Calculated properties

With CHGNet 0.3.0 (machine-learned potential), we obtain for tetragonal ScTe (space group P4/nmm) (remark: doubtful: it relaxed to a cell whose proportions differ from the given one's by over 8%) a V/N of 25 Å³ per atom. Measurements on ScTe (P63/mmc) find a volume of 24.71 Å³/atom (293 K, diffraction).
With r2SCAN, we obtain for Sr4SeTe2S (space group Cmmm) a directional harmonic mean hole mass ⟨1/mh*⟩⁻¹ of 0.430 m_0, a highest Γ-point phonon frequency of the simulation cell of 175.3 cm-1 and a mixing energy relative to Sr4SeTe3 and Sr4SeS3 in the Cmmm structure of 58.22 meV atom⁻¹.